Simulation summary

[HSE06+D3] LiBaBi (Pnma): theoretical direct gap Eg^dir = 0.84 eV, calculated density = 6.58 g/cc
[linear response in r2SCAN] Mg2IrH3 (Fmmm): λep (r2SCAN) = 0.24
[r²SCAN] tetragonal perovskite BTO: volume per atom = 13.0 Å³ per atom [experimental value: volume 12.86 Å³/atom (diffraction)]
[r²SCAN] WRhPt (Pnma): net magnetic moment μ = 0.00 Bohr magnetons per atom
[r2SCAN, for one domain at 0 K] KZn4Sb3O12 (R3): magnitude of the longitudinal piezoelectric coefficient d33 along c = 0.7 pC/N
[a learned potential, quasi-harmonic to first order, on a structure that the potential relaxed and DFT didn't] La3Cu3Sb4 (I-43d): direction-averaged linear CTE at 300 K (MLIP) = 12.3 ppm/°C, mean αL (ML potential, 300–1000 K) = 12.6 ppm/°C, average Grüneisen parameter at 300 K from a machine-learning potential = 1.72, MLIP-predicted isochoric thermal pressure coefficient at 300 K = 2.94 MPa/K, linear thermal expansion coefficient along the a axis at 300 K from a machine-learning potential = 12.3 ppm/°C, linear thermal expansivity parallel to b at T = 300 K (machine-learned force field) = 12.3 ppm/°C
[r²SCAN] AuScO2 (P63/mmc): formation energy per atom = -2.43 eV atom⁻¹
[HSE] BaY2Si3O10 (P4/mmm): theoretical bandgap energy = 4.10 eV
[r2SCAN+rVV10] NaB5C (Pnma): formation energy per atom = -0.15 eV atom⁻¹
[Boltzmann equation in r2SCAN] KYS2 (R-3m), temperature: 300: avg. lattice thermal conductivity (LTC) at 300 K with the r2SCAN meta-GGA = 5.1 W/(m·K), κ_lat along the lowest-conductivity axis (T = 300 K, BTE, r²SCAN) = 3.03 W/(m·K), ratio of largest to smallest principal lattice thermal conductivity at 300 K from the phonon Boltzmann equation at the r²SCAN level = 2.01, mean relative phonon linewidth at 300 K (BTE, r2SCAN) = 1.3 %, fractional contribution of intermode tunnelling to κph at T = 300 K from the phonon Boltzmann equation in r2SCAN = 2 %
[r2SCAN+rVV10] NaY(IO3)4 (Cc): calculated density = 5.05 g/cc, energy relative to competing phases = -6 meV/atom, energy of cohesion = 3.63 eV atom⁻¹
[r2SCAN+rVV10] GeO2 (I4/mcm): calculated density = 4.35 g/cc, energy relative to competing phases = 385 meV/atom, energy of cohesion = 4.77 eV atom⁻¹ [experimental value: GeO2 (phase not stated): density 4.228 g/cm³ (given as specific gravity), cohesive energy 5.01 eV per atom (heats of formation)]
[r2SCAN+rVV10] K2UGeO6 (P42/m): net magnetic moment μ = 0.00 Bohr magnetons per atom
[r2SCAN+rVV10] RbAsF6 (rubidium hexafluoroarsenate) (R-3): net magnetic moment μ = 0.00 Bohr magnetons per atom
[r²SCAN] RbPtP (P213): room-temperature resistivity = 40.7 μΩ-cm
[HSE] celestine (SrSO4) (Pnma) (remark: without LO-TO splitting): highest Γ-point phonon frequency = 1271 cm-1 [experimental value: highest zone-centre phonon 1190 cm⁻¹ (295 K, Raman spectroscopy)]
[r2SCAN+rVV10] SrMg5As4 (P2/m): lightest principal electron mass = 0.25 m_e, heaviest principal electron mass = 1.15 m_e, m*_DOS,e = 0.62 m_e, energy separation to the next conduction band at the CBM = 0.43 eV, closest approach in energy of the next band to the lowest conduction band in the vicinity of the CBM = 0.14 eV, absolute CBM offset between spin channels = 0.00 eV
[r2SCAN+rVV10] Li2CaPb (Fm-3m): calculated density = 5.14 g/cc, energy relative to competing phases = -43 meV/atom, energy of cohesion = 2.66 eV atom⁻¹, total DOS at the Fermi energy = 0.02 per eV per atom
[r²SCAN] Zr4InC2S (P-6m2): net magnetic moment μ = 0.00 Bohr magnetons per atom
[r²SCAN] KGa3 (I-4m2): formation energy per atom = -0.23 eV atom⁻¹
[phonons alone in r2SCAN, at 300 K] BaAuPb3 (I4mm): mean free path of conduction electrons at 300 K with the r2SCAN meta-GGA = 7.0 nm
[GGA-PBEsol] Ba2Mg4Cu11 (P-3m1): volume per atom = 19.9 Å³ per atom
[a switching path (energies and Berry phases in r2SCAN)] CsAs2F7 (C2): theoretical polarization switching field = 29.1 MV/cm
[r²SCAN] Sr2NF (strontium nitride fluoride) (R-3m): theoretical Kane energy at the minimum direct band gap = 2.27 eV, theoretical absorption onset relative to the band gap = 0.16 eV